C7H2NBr2Cl (P21/m): theory against experiment

Volume: calculated: r2SCAN+rVV10 15.43 Å³/atom | measured: 16.08 Å³/atom (173 K, diffraction)